Task: estimate the GFN1-xTB (tight binding) result for alpha-Si3N4 (P31c) (+1.5% uniaxial strain along [1-100], other dimensions held) (remark: doubtful).
Answer: hole effective mass mh* harmonically averaged over directions 2.378 m_e

In experiments on SiO2 (P3221), the static permittivity is 4.6 (quartz, at 1 kHz).
Q: What does PBE give for α-quartz silicon dioxide (P3221, no. 154)?
A: The static dielectric constant κ is 4.6.

Q: What does PBEsol give for Ge7Si (Pmm2, no. 25)?
A: The lowest optical-branch frequency at the BZ center (negative for an imaginary mode) is 69.66 cm⁻¹.

Task: estimate the MACE-MPA-0 (machine-learned potential) result for zinc-blende SiGe (F-43m) (+1% biaxial strain in the (001) plane).
Answer: cell volume per atom 21.9 Å³/atom

Task: estimate the SevenNet-0 (machine-learned potential) result for Pd7PtSi4 (Pmm2, no. 25) (remark: without LO-TO splitting).
Answer: highest optical phonon frequency at Γ 332 cm⁻¹

Task: estimate the AM05 result for Hf2Ti7 (Amm2) (+1% uniaxial strain along [100]).
Answer: density of states within about 0.2 eV of the Fermi energy 0.949 states/eV per atom, energy relative to the unstrained structure 1.187 meV per atom and uniaxial stress σ (positive in tension) 2.241 GPa

Task: estimate the r2SCAN result for SnCsI2Br (P4/mmm, no. 123).
Answer: cell volume per atom 45.7 Å³/atom

Q: What does PBEsol give for CuNiCo (C2, no. 5)?
A: The formation enthalpy is 0.09 eV atom⁻¹.

Q: What does rigid-ion Morse (force field) give for SnGe2SiO8 (Imm2, no. 44) (-1.5% (100) biaxial strain)?
A: The energy relative to the unstrained structure is 6.728 meV per atom and the half-trace of the in-plane stress tensor (compression negative) is -7.668 GPa.

Q: What does PBEsol give for InBNSb (P3m1, no. 156) (+1.5% (11-20) biaxial strain)?
A: The theoretical band gap is 0.00 eV.

Task: estimate the r2SCAN+rVV10 result for SnCdO2 (P4mm, no. 99) (constrained to the MgSnO2 lattice).
Answer: hole effective mass mh* harmonically averaged over directions 1.699 m_e

Q: What does LDA give for Ga2ScPO7 (Cm, no. 8) (-0.75% strain applied along the [010] axis)?
A: The maximum first-shell P–neighbour separation r_max is 1.560 angstrom and the mean strain normal to the load axis is 0.186 %.

Task: estimate the PET-OMat-S (machine-learned potential) result for In3As2Sb (P3m1, no. 156).
Answer: formation enthalpy -0.18 eV atom⁻¹

Task: estimate the PBE result for Co3Ru3Ta2 (Pmmm, no. 47) (+6.75% shear, axes [010] and [100]).
Answer: average nearest-neighbor distance ⟨dNN⟩ 2.582 angstrom, minimum first-shell distance around Co 2.582 angstrom and maximum first-shell Co–neighbour separation r_max 2.763 angstrom

When Ba2In2O5 (Ima2) is measured, the optical gap is 2.94 eV (at an unstated temperature, by diffuse reflectance spectroscopy, on a polycrystal).
Task: estimate the HSE06 result for Ba2In2O5 (Ima2).
Answer: theoretical minimum vertical band gap 2.195 eV

Task: estimate the PBE result for VWO4 (I-4m2, no. 119) (pressurized to 5 GPa).
Answer: density of states within about 0.2 eV of the Fermi energy 0.321 states/eV per atom

Task: estimate the r2SCAN result for rock salt magnesium selenide.
Answer: cell volume per atom 20.5 Å³/atom

Q: What does PBE0 give for Sn2SiGeO8 (P1, no. 1) (-1.6% (010) biaxial strain)?
A: The theoretical band gap is 5.04 eV.

Q: What does PBE give for PtV3Si4 (Pm, no. 6) (remark: doubtful: it includes the strain energy of another functional's geometry)?
A: The formation enthalpy is -0.28 eV atom⁻¹.

Task: estimate the PW91 result for gamma''-Ni3Nb (I4/mmm, no. 139).
Answer: density of states within about 0.2 eV of the Fermi energy 0.436 states/eV per atom and average vF 3.907 10⁵ m/s

As measured, unstrained KLiSe (P4/nmm) has a volume of 24.62 Å³/atom (diffraction).
Task: estimate the PBE result for KLiSe (P4/nmm) (-0.8% uniaxial strain along [100]).
Answer: cell volume per atom 24.9 Å³/atom

Task: estimate the WC result for cubic perovskite rubidium lead tribromide (pressurized to 2 GPa).
Answer: me* 0.18 m_e

Task: estimate the LDA result for VSnSeTe3 (P3m1, no. 156).
Answer: magnetization M 0.14 μ_B/atom

Q: What does PET-MAD-S 1.6+D3(BJ) (machine-learned potential) give for HfSSe (P2/m, no. 10)?
A: The Voigt–Reuss–Hill shear modulus is 22.66 GPa and the isotropic Young's modulus in the Voigt–Reuss–Hill (VRH) scheme is 55.43 GPa.